According to rev-vdW-DF2, GeBi2Sb2S7 (No. 164) has a volume per atom of 24 A^3/atom. At the DFT (PBEsol) level, BaSrZrTiO6 (P4/n) shows an E_f of -3.3 eV per atom. According to hybrid DFT (HSE06), B2NAs (P-4m2) (-0.5% biaxial strain in the (110) plane) has a calculated bandgap of 0.9 eV. According to GW (G0W0@PBE), Mo2SSe2Te (No. 156) (+2.25% shear deformation between [11-20] and [0001]) (remark: doubtful) has a calculated bandgap of 0.9 eV. At the DFT (PBEsol) level, SnPbGe2 (No. 25) ((100)-plane biaxial strain: -2.4%, cell clamped out of plane) shows a density of electronic states g(E) within roughly 0.2 eV on either side of the Fermi level of 0.164 states/eV per atom, an elastic strain energy of 11.67 meV atom⁻¹ and an average in-plane normal stress (+ tensile, − compressive) of -2.753 GPa. According to MACE-MPA-0 (machine-learned potential), InBiO2 (No. 99) has a lowest ω_opt(Γ) (< 0 if imaginary) of 72.19 1/cm. At the DFT (PBE) level, TiNiAl2 (No. 139) (+4.5% uniaxial deformation along [001]) shows a lowest ω_opt(Γ) (< 0 if imaginary) of 137.6 1/cm. At the DFT (PBEsol) level, C15 SrPd2 (Fd-3m) (on the lattice of SrRh2) shows a lowest ω_opt(Γ) (< 0 if imaginary) of 84.80 1/cm. At the DFT (PBE) level, selenium (No. 12) (at 2 GPa) shows a volume per atom of 22 A^3/atom. Experimentally, Se (P21/c) at ambient pressure has a volume of 30.28 Å³/atom (diffraction). At the DFT (PBE) level, NiPd (No. 12) shows a net magnetic moment μ of 0.5 Bohr magnetons per atom. At the DFT (PBEsol) level, IrNiCu4Ga4 (No. 99) (-1.5% uniaxial deformation along [001]) shows a density of electronic states g(E) within roughly 0.2 eV on either side of the Fermi level of 0.446 states/eV per atom, an elastic strain energy of 0.375 meV atom⁻¹ and a σ_uniaxial (tensile > 0) of -0.651 GPa. At the DFT (PBEsol) level, W2MoSi6 (No. 12) (-0.75% (001) biaxial strain) shows a volume per atom of 13 A^3/atom. According to DFT (PBE), a sheet of MoSe2 has a calculated bandgap of 1.5 eV. At the DFT (r2SCAN) level, Ga2AsSb (R3m) shows a density of electronic states g(E) within roughly 0.2 eV on either side of the Fermi level of 0.014 states/eV per atom. According to DFT (PBEsol), an ultrathin sheet of GeAsSe (in-plane εxx = εyy = +1%) (remark: without LO-TO splitting) has a highest optical phonon frequency at Γ of 321 1/cm. According to PBE+D3(BJ), Ga6Sb5As (No. 156) (remark: doubtful: it includes the strain energy of another functional's geometry) has an E_f of -0.1 eV per atom. At the PW91 level, NbW (R-3m) shows a density of electronic states g(E) within roughly 0.2 eV on either side of the Fermi level of 0.881 states/eV per atom. At the DFT (PBEsol) level, SnSi9 (R3m) shows an E_f of 0.1 eV per atom. According to DFT (r2SCAN), Fe6Co6PtNi (No. 99) (at 8 GPa) has a calculated bandgap of 0.0 eV. According to DFT (PBE), Re3B (No. 63) (uniaxial [100] strain of +2%, laterally clamped) has a density of electronic states g(E) within roughly 0.2 eV on either side of the Fermi level of 0.587 states/eV per atom, an elastic strain energy of 9.080 meV atom⁻¹ and a σ_uniaxial (tensile > 0) of 11.02 GPa. At the DFT (PBEsol) level, Zr4CN3 (No. 166) (+1.2% (0001) biaxial strain) shows a volume per atom of 12 A^3/atom. At the DFT (PBE) level, VN (Fm-3m) shows a DOS at EF of 0.838 states/eV per atom and a Fermi velocity averaged over the Fermi surface of 4.644 10⁵ m/s. At the PET-OMat-S (machine-learned potential) level, Ni9Ga3C (P4/mmm) (+1.5% biaxial strain in the (001) plane) shows a volume per atom of 11 A^3/atom. At the DFT (r2SCAN) level, barium iron tantalate (No. 123) (-1.5% uniaxial deformation along [110]) (remark: not the ground state) shows a density of electronic states g(E) within roughly 0.2 eV on either side of the Fermi level of 0.156 states/eV per atom, a degree of spin polarisation around EF of -71.25 %, a highest spin magnetic moment among all atomic sites of 3.983 μB, an elastic strain energy of 2.675 meV atom⁻¹ and a σ_uniaxial (tensile > 0) of -4.081 GPa. According to PET-OMAD-S (machine-learned potential), Pt2NCl (No. 115) has a volume per atom of 15 A^3/atom. According to DFT (PBEsol), Ga2Al2P3As (No. 38) has a low-frequency dielectric constant of 12. According to DFT (PBE), La5In3 (No. 193) has a density of electronic states g(E) within roughly 0.4 eV on either side of the Fermi level of 1.528 states/eV per atom. At the PBE+D3(BJ) level, ordered W0.75Mo0.25S2 (No. 44) (-2% uniaxial deformation along [100]) shows a direction-averaged hole mass mh (harmonic mean) of 0.691 m₀, an elastic strain energy of 5.571 meV atom⁻¹ and a σ_uniaxial (tensile > 0) of -5.122 GPa. According to PBE+D3(BJ), MoSSe (P-6m2) (+1.6% biaxial strain in the (0001) plane, other dimensions held) has an elastic strain energy of 6.896 meV atom⁻¹ and an average in-plane normal stress (+ tensile, − compressive) of 3.835 GPa. At the DFT (PBEsol) level, ZrTiSi2 (Pmmm) (remark: without LO-TO splitting) shows a highest optical phonon frequency at Γ of 374 1/cm. At the PBE+U level, hafnium silicate (No. 65) shows a direction-averaged hole mass mh (harmonic mean) of 1.714 m₀. According to DFT (PBEsol), SnGePb3 (No. 8) has a density of electronic states g(E) within roughly 0.2 eV on either side of the Fermi level of 0.211 states/eV per atom.